Q: What does r2SCAN meta-GGA give for LuScSiO5 [C2/c, monoclinic]?
A: The formation enthalpy is -3.56 eV per atom.

Task: estimate the HSE06 hybrid DFT result for MoAs2O6 [Aea2, orthorhombic].
Answer: calculated band gap 2.51 eV

Task: estimate the the study of a defect (r2SCAN+rVV10, against HSE06's band edges) result for Li substituting for In in ordered In0.2Ga0.8Sb [R3m, rhombohedral].
Answer: energy of formation of the defect with the Fermi energy at the gap centre, in the growth limit that favours it 0.77 eV

Task: estimate the r2SCAN meta-GGA result for Zn2Mo3O8 [P63mc, hexagonal].
Answer: ρ_calc 6.36 g cm⁻³, energy relative to the most stable decomposition products -31 meV per atom and energy of cohesion 5.27 eV per atom

Task: estimate the HSE06 hybrid DFT result for ordered Ba1.875Sr0.125Ti3O8 [Cm, monoclinic].
Answer: calculated E_gap with SO coupling 4.33 eV

Task: estimate the r2SCAN meta-GGA result for the (021) surface of Ag16Al16Te7Se24S [C2].
Answer: surface energy γ 0.43 J/m²

Q: What does an optimally tuned hybrid with spin-orbit coupling give for Ca3GeBr2 [Immm, orthorhombic]?
A: The calculated band gap is 1.02 eV.

Task: estimate the r2SCAN meta-GGA result for Mo24IrSi7 [Im-3, cubic].
Answer: bulk modulus K 269 GPa

Task: estimate the r2SCAN meta-GGA result for SrCd2As2 [P-3m1, trigonal].
Answer: bulk modulus K 53 GPa

Task: estimate the G₀W₀@r2SCAN result for ordered Sr0.5Ca1.5LaSbO6 [P1, triclinic].
Answer: calculated G₀W₀ gap 6.66 eV

Q: What does HSE06 hybrid DFT give for PdGa3(NO2)4(NO3)16 [C2, monoclinic]?
A: The calculated band gap is 2.63 eV.

Task: estimate the RPBE result for the Pd7Au4Hg (10-1) surface [P-1, triclinic].
Answer: surface energy γ 0.85 J/m²

Task: estimate the r2SCAN+rVV10 result for CuIn24As7Te24 [P1, triclinic].
Answer: bulk modulus K 32 GPa

Task: estimate the r2SCAN meta-GGA result for the K2PdC2 (21-30) surface [P-3m1, trigonal].
Answer: surface energy γ 0.37 J/m²

Q: What does DFT (PBEsol) give for Zr3AsTe3 [P21/m, monoclinic]?
A: The ρ_calc is 6.97 g cm⁻³, the energy relative to the most stable decomposition products is 30 meV per atom and the electronic density of states at the Fermi level N(EF) is 0.47 per eV per atom.

Task: estimate the evGW0 from r2SCAN result for KSbP2S6 [P21, monoclinic].
Answer: Eg^dir (evGW₀) 3.77 eV
When KSbP2S6 (P21) is measured, the band gap is 2.9 eV (powder, 295 K, UV-vis diffuse reflectance).